DFT results

At the HSE level, AlIn2LiCl6 (P-3m1) shows a theoretical smallest direct band-gap energy E_g,dir of 4.59 eV.
At the r²SCAN level, Au9Y (C2/m) shows a theoretical energy band gap of 0.0 eV.
According to r²SCAN, BaCd2P2 (P-3m1) has a net magnetization of 0.0 Bohr magnetons per atom.
According to r2SCAN+U+rVV10, VKCl3 (Pnma) has a net magnetization of 0.0 Bohr magnetons per atom.
At the r2SCAN+rVV10 level, VPtO4 (I41md) shows a formation enthalpy of -1.7 eV atom⁻¹.
When CaSiO3 (phase not stated) is measured, the formation enthalpy is -1634.9 kJ/mol (single crystal, 298 K). According to GGA-PBE, CaSiO3 (I4/mcm) has a formation enthalpy of -2.8 eV atom⁻¹.
According to r2SCAN+U, with Eu²⁺ and U = 5 eV, EuSiSe3 (P-1) has a position of the lowest unoccupied 4f level (r2SCAN+U) of 10.0 eV and a r2SCAN+U energy of the highest occupied 4f state of -0.5 eV.
At the r2SCAN+rVV10 level, NH4WCl4 (C2) shows a maximum atomic magnetic moment μ_max of 1.15 Bohr magnetons and a J_s of 0.15 T.
At the r²SCAN level, GdMg5Ag4 (C2/m) (remark: the magnetic order is undecided) shows a maximum atomic magnetic moment μ_max of 7.33 Bohr magnetons, a J_s of 0.00 T, a modulus of the electron spin polarization P(E_F) of 0.0 % and a FM stabilisation energy against the most favourable competing order of -1 meV per magnetic atom.
At the r²SCAN level, silica sodalite (SiO2) (Im-3m) shows a net magnetization of 0.0 Bohr magnetons per atom.
At the r²SCAN level, Pb2FeLu6 (P-62m) shows a mass density of 10.81 g/cm^3, a formation energy with respect to competing phases of 22 meV atom⁻¹ and a cohesion energy of 4.37 eV atom⁻¹.
According to GGA-PBE, LuBaCsTe3 (Cmcm) has a net magnetization of 0.0 Bohr magnetons per atom.
At the GGA-PBE level, TaOsIr2 (P4/mmm) shows a theoretical energy band gap of 0.0 eV.
At the GGA-PBEsol level, Ir2CeB2 (Fddd) shows a f → unoccupied band transition energy within Hubbard-I of 1.6 eV.
At the r²SCAN level, BeLiH3 (C2/c) shows a r2SCAN-calculated ε_inf of 3.30.
At the r²SCAN level, ZnGeN2 (P-4m2) shows a mass density of 6.11 g/cm^3, a formation energy with respect to competing phases of 50 meV atom⁻¹ and a cohesion energy of 4.02 eV atom⁻¹.
When Si (Fd-3m) is measured, the density is 2329 kg/m³ (293 K) and the cohesive energy is 456 kJ/mol (heat of atomization). According to GGA-PBE, Si (Pm) has a mass density of 2.32 g/cm^3, a formation energy with respect to competing phases of 93 meV atom⁻¹, a cohesion energy of 4.46 eV atom⁻¹ and a Fermi-level density of states of 0.12 per eV per atom.
At the r²SCAN level, TiMn3RbO8 (Cm) shows an average volume per atom of 15 Å³/atom.
According to r²SCAN, lithium hexafluorotitanate (P-31m) has a net magnetization of 0.0 Bohr magnetons per atom.
According to r²SCAN, Cs2PdF6 (Fm-3m) has a theoretical energy band gap of 2.8 eV.
According to HSE, LuLa3O4Br4 (P4mm) has a theoretical energy band gap of 5.5 eV.
At the r2SCAN+rVV10 level, Au2BaSe2 (Fmmm) shows a mass density of 8.78 g/cm^3, a formation energy with respect to competing phases of 47 meV atom⁻¹ and a cohesion energy of 4.00 eV atom⁻¹.
At the the free ion's multiplets level, SmSbTe (P4/nmm) shows a μ_eff (free f ion, 300 K) of 1.6 Bohr magnetons.
Experiment gives Co3Sn2S2 (R-3m) an ordered moment of 0.3 μB (rhombohedral shandite, for Co, earlier transport measurements as cited) and a net moment of 0.129 μB/atom (roughly, at 2 K, by SQUID magnetometry, on a single crystal). According to GGA-PBE, Co3Sn2S2 (R-3m) has a maximum atomic magnetic moment μ_max of 0.36 Bohr magnetons, a J_s of 0.11 T, a modulus of the electron spin polarization P(E_F) of 92 % and a FM stabilisation energy against the most favourable competing order of 12 meV per magnetic atom.
At the HSE level, Rb2CsP (P63/mmc) shows a theoretical smallest direct band-gap energy E_g,dir of 0.61 eV.
At the HSE level, CdCuLaAs2 (P3m1) shows a theoretical smallest direct band-gap energy E_g,dir of 1.25 eV.
At the r2SCAN0 level, GaPSO7 (R3) shows a theoretical energy band gap of 8.3 eV.
According to GGA-PBE, TbNi2BeSi (I4mm) has a formation enthalpy of -0.6 eV atom⁻¹.
At the r2SCAN+rVV10 level, AlCsTe3 (P21/c) shows a theoretical energy band gap of 1.5 eV.
According to r²SCAN, OsPdPt7Pb (I4/mmm) has an average volume per atom of 16 Å³/atom.
At the HSE level, MgPb2F6 (P21) shows a theoretical smallest direct band-gap energy E_g,dir of 6.30 eV.
At the GGA-PBEsol level, Hf3BN (P21/m) shows a formation enthalpy of -1.1 eV atom⁻¹.